Calculated properties

- orthorhombic indium monosulfide (Pnnm), S-site Ag, 1 in 16: AM05 (remark: doubtful: it includes the strain energy of another functional's geometry) substitution energy 2.49 eV
- MgTiCu4 (F-43m), neutral Mg vacancy defect, 24-atom cell: HISS density of states within about 0.4 eV of the Fermi level 0.441 states/eV per atom
- Ni3CuAl2 (P4/mmm), neutral Ni-on-Cu antisite defect, 24-atom cell, from the pure elements: HSE06 (remark: doubtful: it includes the strain energy of another functional's geometry) defect formation energy 0.33 eV
- zircon-type samarium chromate(V): HSE12s net moment 1.00 μB/atom
- monoclinic lanthanum niobate: CAM-B3LYP (remark: doubtful: this method may have relaxed the cell to another structure than the given one) calculated widest gap near the Fermi level 9.065 eV, calculated gap between filled and empty levels 9.065 eV; vs measured: band gap = 4.35 eV (monoclinic fergusonite, powder, UV-vis diffuse reflectance)
- Sr2CaBN3 (P4/mmm), (110) slab, 7.8 Å film: r2SCAN+SOC (remark: doubtful: it includes the strain energy of another functional's geometry) surface energy 0.57 J/m2
- Rb2TeO2F4, thin (110)-oriented layer, about 10 Å thick ({10-10} on the underlying hexagonal axes): HSE06 electron affinity 2.11 eV
- Na2LiCoH6, thin (110)-oriented layer, about 7 Å thick, with F for the outermost H: HSE06 electron affinity 3.75 eV
- Bi2O2S (Pnnm): PBEsol volume 17.4 Å³/atom
- MgRh2In (Cmcm): PBEsol volume 15.5 Å³/atom
- TiIn2 (Cmmm), (100) slab, 6.3 Å film: r2SCAN work function 4.15 eV
- Pd2Co3NiSn8 (P1): MACE-MPA-0 (machine-learned potential) shear modulus (Hill average) 44.50 GPa, Young's modulus (Hill average) 116.1 GPa, highest zone-centre vibration of the computed cell 208.8 cm⁻¹, energy of mixing from PdNi2Sn4 and PdCo2Sn4 in the C2/m structure -1.426 meV/atom, Poisson's ratio (Hill average) 0.305, longitudinal speed of sound in a polycrystal 4.256 km/s
- Lu6Zn5Si (Cmmm): PBEsol volume 19.9 Å³/atom
- Nb3Au (Pm-3n): PBEsol+DMFT largest lasting moment of a d shell in the paramagnet 0.204 μB, largest instantaneous moment of a d shell 1.757 μB, mass enhancement of the quasiparticles 1.163
- TiCu4 (Pnma): PBEsol energy of formation -0.10 eV/atom; vs measured: formation enthalpy = -27.65 kJ/mol, or -0.05731 eV/atom (calorimetry)
- IrRhZnSi (F-43m), (110) slab, 10.4 Å film: BEEF-vdW (remark: doubtful: it includes the strain energy of another functional's geometry) surface energy 1.12 J/m2
- ScTi2Co3 (P4/mmm), (110) slab, 8.4 Å film: PBEsol net moment 0.00 μB/atom
- BaRhPt2Ga4 (R-3m), neutral Ga vacancy (13-fold site), 32-atom cell: r2SCAN density of states within about 0.4 eV of the Fermi level 0.402 states/eV per atom
- SrAg5In (I-4m2), (100) surface, 3.6 Å film: BEEF-vdW work function 4.39 eV
- Ba3MgAg2 (P4/mmm), (110) slab, 8.6 Å film: r2SCAN+SOC work function 2.42 eV
- Cs3Au2Br (P4/mmm), (101) surface, 8.0 Å film: r2SCAN electron affinity 1.45 eV
- MgAg2SnSe4 (I-4), Bi substituting for Sn, 1 in 4: r2SCAN substitution energy 1.25 eV
- Ni3Ge (P63/mmc), neutral Ni-on-Ge antisite, 24-atom cell, Ni-rich: r2SCAN+rVV10 defect formation energy 0.54 eV
- CoRhF6 (R-3), (11-20) slab, 9.9 Å film: HSE06 (remark: doubtful: it includes the strain energy of another functional's geometry) surface energy 0.28 J/m2
- Hf4VN4 (I4/m), (110) slab, 4.9 Å film: r2SCAN+SOC density of states within about 0.2 eV of the Fermi level 0.717 states/eV per atom
- Ru3PtNi2 (Pmma), (100) surface, 3.7 Å film: r2SCAN (remark: doubtful) density of states within about 0.2 eV of the Fermi level 1.488 states/eV per atom
- Ni8Zn5HgGe2 (Cmmm): r2SCAN volume 12.3 Å³/atom
- MgPt6Al (P4/mmm), neutral Pt vacancy defect (next to 4 Al and 8 Pt), 32-atom cell: r2SCAN mean outward shift of the defect site's first shell of neighbours -0.069 Å, largest shift of a host atom 0.092 Å
- Ga3Al2NP4 (Cm), P-site Sb (site 1 of 4), 1 in 12: r2SCAN lattice constant a 12.43 Å, lattice constant b 3.771 Å, lattice constant c 9.208 Å, mean distance from the doped site to its 4 nearest neighbours 2.562 Å, change in volume per atom 2.564 %
- germanium carbide (P2/m), atomically thin sheet, 1 layer: HSE06+D3(BJ) electron affinity 4.22 eV
- LaTlSSe (R3m), (11-20) surface, 8.6 Å film: rMS-RPBEl (remark: doubtful: it includes the strain energy of another functional's geometry) surface energy 0.43 J/m2
- Ti3Nb2W2N7 (P3m1), Hf substituting for W (site 2 of 2), 12.5% Hf: HSE06 (remark: doubtful: the cell isn't fully relaxed) density of states within about 0.4 eV of the Fermi level 0.291 states/eV per atom